[HSE06+D3(BJ)] Sc3AsS2Se4 (Cm): calculated minimum direct band gap = 1.556 eV, hole eff. mass (directional harmonic avg.) = 0.617 m0
[HISS] BiO2 (dibismuth tetroxide) (C2/c), [001] axis strained uniaxially by +2%: calculated minimum direct band gap = 3.262 eV, ΔE vs. the undeformed cell = 1.072 meV/atom, uniaxial normal stress (compression negative) = 0.856 GPa [lab value: unstrained BiO2 (monoclinic, C2/c): optical gap = 2.0 eV (powder, UV-Vis diffuse reflectance)]
[GW (G₀W₀@r2SCAN)] Sn2ClF5 (I4mm), keeping the Pb2ClF5 lattice: calculated minimum direct band gap = 6.178 eV
[HSE] LaScO3 (P-6m2): calculated minimum direct band gap = 3.380 eV, hole eff. mass (directional harmonic avg.) = 1.485 m0 [lab value: LaScO3 (Pnma): band gap = 6.0 eV (onset of optical conductivity)]
[HSE06+D3(BJ)] AlNH2 (P3m1): calculated minimum direct band gap = 6.417 eV
[HSE] GeSe2 (germanium(IV) selenide) (I-42d), ε_biax = +1.5% in the (110) plane: calculated minimum direct band gap = 2.771 eV [lab value: unstrained GeSe2 (P21/c): band gap = 2.5 eV (crystalline)]
[M06-SX] orthorhombic magnesium silicon nitride (Pna21), ε_biax = +0.8% in the (001) plane: calculated minimum direct band gap = 6.241 eV [lab value: MgSiN2 (Pna21): smallest direct gap = 6.35 eV (film, optical transmittance)]
[HSE] Mg4GeSe5 (I4/m), ε_biax = +0.5% in the (001) plane: calculated minimum direct band gap = 1.746 eV